Calculated properties

Q: What does PET-OMat-S (machine-learned potential) give for In2PAs [I-42d]?
A: The ΔHf is -0.2 eV per atom.

Q: What does rVV10 give for monoclinic VMo3Te2S6 [Pm]?
A: The ΔHf is -0.7 eV per atom.

Q: What does HSE06@PBE give for the (11-20) surface of trigonal potassium platinum carbide (K2PtC2) [P-3m1] (thickness t = 5.1 Å)?
A: The E_vac − E_VBM is 2.0 eV.

Q: What does PBEsol give for cubic zinc hafnium oxide (Zn2HfO4) [Fd-3m]?
A: The electron effective mass is 0.33 m_e.

Task: estimate the PBE result for the ferroelectric NaNO2(010) surface (thickness t = 8.1 Å) (remark: doubtful: it includes the strain energy of another functional's geometry).
Answer: γ_surf 0.3 J m⁻²

Q: What does r2SCAN give for greenockite (CdS)?
A: The ΔHf is -0.8 eV per atom.
As measured, CdS (P63mc) has a formation enthalpy of -144 kJ/mol, or -0.746 eV/atom (298 K).

Task: estimate the PBEsol result for the (0001) surface of hcp Pd [P63/mmc] (4.6 Å film).
Answer: DOS within ~0.2 eV of EF 2.394 states/eV per atom

Task: estimate the r2SCAN result for orthorhombic ordered Ga0.25Al0.75Sb0.75As0.25 [Amm2].
Answer: mean bond length at the Sb site for 4-fold coordination 2.652 Å

Task: estimate the optB88-vdW result for a two-dimensional structure of orthorhombic tungsten vanadium sulfide (WVS4) [Pmmn] (1L).
Answer: WF 5.9 eV

Task: estimate the r2SCAN result for a nitrogen-on-oxygen substitution (N_{O}) (next to 2 Ge and 1 Sn) in monoclinic ZrSnGeSiO8 [Pm] (6.25% N doping).
Answer: total spin magnetic moment of the cell 0.999 μ_B

Task: estimate the vdW-DF-cx result for tetragonal strontium zirconium tin oxide (Sr2ZrSnO6) [P4/mbm] (remark: doubtful: it includes the strain energy of another functional's geometry).
Answer: ΔHf -3.1 eV per atom

Q: What does r2SCAN+rVV10 give for the (11-20) surface of trigonal Fe3Co2Ni intermetallic [P-3m1] (thickness t = 6.0 Å) (remark: doubtful: it includes the strain energy of another functional's geometry)?
A: The γ_surf is 2.6 J m⁻².

Q: What does PBE give for the rock-salt ScN(001) surface [Fm-3m] (thickness t = 20.1 Å)?
A: The DOS within ~0.2 eV of EF is 0.019 states/eV per atom.

Task: estimate the PBE result for fcc Co.
Answer: DOS within ~0.4 eV of EF 1.138 states/eV per atom, DOS spin polarization near EF -69.84 % and maximum spin magnetic moment on a single atom 1.670 μ_B
In experiments on Co (cubic close-packed (fcc), nanocrystalline, Fm-3m), the ordered moment is 1.8 μB (film, 21.6 nm, for Co, 300 K, SQUID magnetometry).

Task: estimate the LDA result for a chlorine-on-oxygen substitution (Cl_{O}) (next to 1 Ir and 2 Nb) in orthorhombic iridium niobium vanadium oxide (Ir2NbVO8) [Pmmm] (1 in every 16 substituted).
Answer: DOS within ~0.4 eV of EF 0.446 states/eV per atom, DOS spin polarization near EF 23.49 %, total spin magnetic moment of the cell 1.231 μ_B and maximum spin magnetic moment on a single atom 0.749 μ_B

Task: estimate the PBE result for Cs2LiSbI5Br [Pm].
Answer: volume per atom 46 Å3/atom

Task: estimate the PBE+D3 result for monoclinic SnSSe [Cm].
Answer: computed minimum direct band gap 0.930 eV

Task: estimate the PET-OMat-S (machine-learned potential) result for Mg substituting for Li in NaLiC2 [Imm2] (1 in 8).
Answer: substitution energy E_sub 0.2 eV

Q: What does MS2 give for rhombohedral MoSeTe [R3m] (remark: doubtful: it includes the strain energy of another functional's geometry)?
A: The ΔHf is -0.5 eV per atom.

Task: estimate the LDA result for the (0001) surface of W4Re [R-3m] (4.5 Å film) (remark: doubtful: it includes the strain energy of another functional's geometry).
Answer: γ_surf 4.1 J m⁻²

Task: estimate the LDA result for a two-dimensional structure of alpha-SnO [P4/nmm] (1L).
Answer: conduction band minimum below the vacuum level 2.7 eV
When SnO (P4/nmm) is measured, the electron affinity is 3.8 eV (printed film about 4 nm thick, UPS).

Q: What does PBEsol give for orthorhombic barium copper hydride (Ba2CuH6) [Cmce]?
A: The unit-cell edge length a is 14.61 Å, the b-axis lattice constant is 5.685 Å and the length of lattice vector c is 5.687 Å.

Task: estimate the SevenNet-l3i5 (machine-learned potential) result for orthorhombic lanthanum scandium tantalum oxide (LaScTa2O8) [C222] (remark: doubtful: the cell and its end members may not have kept one structure).
Answer: ΔE_mix vs. I-4m2 ScTaO4 and I-4m2 LaTaO4 6.102 meV atom⁻¹

Q: What does r2SCAN give for rhombohedral lithium molybdenum carbide (LiMoC2) [R-3m]?
A: The DOS within ~0.4 eV of EF is 0.346 states/eV per atom.

Q: What does PBE give for the (001) surface of orthorhombic TaW2 intermetallic [Fmmm] (thickness t = 6.8 Å)?
A: The γ_surf is 3.4 J m⁻².

Task: estimate the r2SCAN result for the (001) surface of monoclinic cadmium hafnium oxide (CdHfO3) [C2/m] (thickness t = 14.1 Å).
Answer: conduction band minimum below the vacuum level 3.3 eV

Task: estimate the B3LYP result for a neutral vacant oxygen site (Va_{O}) (3-fold site) in orthorhombic titanium oxide (TiO2) [Pnma] (24-atom supercell).
Answer: computed largest energy gap near the Fermi level 3.030 eV and computed HOMO-LUMO gap 1.575 eV
When undoped TiO2 (phase not stated) is measured, the band gap is 3.0 eV (298 K).

Q: What does PBE give for rhombohedral indium gallium sulfide (InGaS3) [R32]?
A: The electron effective mass is 0.08 m_e.

Task: estimate the PBEsol result for monoclinic molybdenum ruthenium iridium oxide (MoRu2IrO8) [Pm] (remark: doubtful: the cell isn't fully relaxed).
Answer: ΔHf -1.3 eV per atom

Q: What does rev-vdW-DF2 give for a sheet of GeSb2SeTe3 [Cm] (1 layer) (remark: doubtful)?
A: The conduction band minimum below the vacuum level is 4.7 eV.

Q: What does PBEsol give for the rhombohedral Sr2OS(11-20) surface [R-3m] (thickness t = 4.0 Å)?
A: The computed minimum direct band gap is 2.402 eV.

Task: estimate the PET-OMat-S (machine-learned potential) result for neutral niobium on the silicon site (Nb_{Si}) (site 2 of 2) in tetragonal ScSi2NbO8 [I-4m2] (36-atom cell, chemical potentials of the pure elements).
Answer: formation energy E_f 2.7 eV